K5Na13Ba9O18 [P31m, trigonal] by r2SCAN+rVV10 → average volume per atom 17.9 Å³ per atom
TaNiB2 [Pnma, orthorhombic] by r²SCAN → average volume per atom 9.5 Å³ per atom; vs observed: volume = 9.58 Å³/atom (diffraction)
barium hexafluoroplumbate (BaPbF6) [R-3, rhombohedral] by r²SCAN → modulus of rigidity 24 GPa, Young's modulus (Y) 60 GPa
PbLa2Sb2Te3 [Cmcm, orthorhombic] by r2SCAN+rVV10 → enthalpy of formation -1.21 eV/atom
Rb4Sc3O6 [P-62m] by r2SCAN+rVV10 → magnetic moment 0.00 μ_B/atom
KHf2Ti2N5 [C2/m, monoclinic] by GGA-PBEsol → bulk modulus K 187 GPa
NaBiO3 [Pnma] by HSE06 → calculated VBM–CBM gap 1.48 eV; vs observed: NaBiO3 (R-3): band gap = 2.6 eV
BeHfN2 [Cm, monoclinic] by r²SCAN → average volume per atom 10.7 Å³ per atom
K9Hg5TlTe5 [I-4, tetragonal] by r2SCAN+rVV10 → magnetic moment 0.00 μ_B/atom
LiSiB6 [Cmce, orthorhombic] by r²SCAN → enthalpy of formation -0.23 eV/atom
KNa11Rh6F36 [P1, triclinic] by r²SCAN → enthalpy of formation -2.38 eV/atom
BaCaZnGa2GeO8 [Pc, monoclinic] by HSE06 → calculated minimum direct band gap 4.73 eV
molybdenum(III) oxide (Mo2O3) [Ia-3, cubic] by r2SCAN+U → modulus of rigidity 60 GPa, Young's modulus (Y) 162 GPa
Ag4Au9(3 3 1) surface [Fm-3m, cubic] by r²SCAN → surface energy γ 1.02 J m⁻²
(NH4)3CsSn4Cl12 [P1, triclinic] by r2SCAN+rVV10 → enthalpy of formation -1.00 eV/atom
Cs2TeBrClF4 [C2/c] by HSE06 → calculated minimum direct band gap 4.83 eV, calculated SOC-corrected band gap 4.71 eV
Sc3TaC3 [R3m, rhombohedral] by r2SCAN+rVV10 → volumetric mass density 5.90 g/cm³, E_coh 7.02 eV/atom, N(E_F) 0.227 per eV per atom
CsTaMoSe2S2 [Pmm2, orthorhombic] by r2SCAN+rVV10 → bulk modulus K 52 GPa
Nd2Te3O12 [C2/c] by HSE06 (remark: 4f levels left out) → calculated minimum direct band gap 3.33 eV
Cs3TiMo2(SO4)6 [P-1] by r2SCAN+U → calculated VBM–CBM gap 1.98 eV
VNi12Si3 [Im-3m, cubic] by GGA-PBEsol → enthalpy of formation -0.45 eV/atom
RbAgTe [P-1, triclinic] by r2SCAN+rVV10 → magnetic moment 0.00 μ_B/atom
pentaniobium trisilicide (Nb5Si3) [I4/mcm, tetragonal], (2 1 3) face by r²SCAN → WF 4.13 eV
RbSc15Te16 [P-3m1, trigonal] by r2SCAN+rVV10 → magnetic moment 0.00 μ_B/atom
Rb3GdSc2O6(0001) surface [P63/mcm, hexagonal] by r²SCAN → ionization potential 1.10 eV
ThTiO4(1 1 0) surface [I41/a, tetragonal] by r²SCAN → surface energy γ 1.26 J m⁻²
Ta3W12ReN24 [P-31m] by r²SCAN → enthalpy of formation -0.68 eV/atom
IrTaF9 [P-1] by r2SCAN+D4 → enthalpy of formation -2.55 eV/atom
Mg2S2Br3 [P-1] by r²SCAN → average volume per atom 29.1 Å³ per atom
Co2GeSb3 [Pm] by r²SCAN (remark: the magnetic order is undecided) → largest site-resolved magnetic moment 0.74 μ_B, magnetization 0.00 T, absolute value of the spin polarization at E_F 2 %, energy of the lowest non-ferromagnetic order relative to the ferromagnetic state -2 meV per magnetic atom
CsCl-type LuPd [Pm-3m, cubic] by r2SCAN+rVV10 → enthalpy of formation -0.94 eV/atom
uranium oxytelluride (UOTe) [P4/nmm, tetragonal] by HSE06 → calculated VBM–CBM gap 0.00 eV; vs observed: band gap = 0 eV (a metal, no gap)